DFT results

formula, symmetry, system, theory, remark, result, experiment
Mg2Zn3Al, "R-3m, no. 166", -, HSE06, -, lowest optical-branch frequency at the BZ center (negative for an imaginary mode) 71.57 cm-1, -
KSrCO3F, "P-6m2, no. 187", -, AM05, -, cell volume per atom 16 Å^3/atom, "volume 16.07 Å³/atom (293 K, diffraction)"
Mg2La2Pd, "I4/mmm, no. 139", -, PBEsol, -, cell volume per atom 26 Å^3/atom, -
SrSnNb2O8, "C2/m, no. 12", -, PBEsol, -, static dielectric constant 9, -
VRh2Ga, "P4/mmm, no. 123", -, AM05, -, cell volume per atom 13 Å^3/atom, -
Li2HgSiSSe3, "Cm, no. 8", -, PET-MAD-S 1.6 (machine-learned potential), -, cell volume per atom 23 Å^3/atom, -
PbSiO4, "P2/c, no. 13", fixed SnSiO4 cell, TASK, -, calculated direct band gap 2.590 eV, -
SnGe7C2, "I-4m2, no. 119", -, r2SCAN, -, DOS within ~0.2 eV of EF 0.167 states/eV per atom, -
Al6As5N, "P31m, no. 157", -, PET-OMAD-S (machine-learned potential), -, cell volume per atom 20 Å^3/atom, -
B2PSb, "R3m, no. 160", -, WC, doubtful: it includes the strain energy of another functional's geometry, E_form 0.1 eV per atom, -
α-PbO2-type GeO2, Pbcn, -, HSE06+BSE, -, 589 nm refractive index with excitonic contributions included 2.065, GeO2 (amorphous): refractive index 1.6176 (at 486 nm)
LiMgPtP, "F-43m, no. 216", -, HSE06, without LO-TO splitting, highest optical phonon frequency at Γ 361 cm-1, -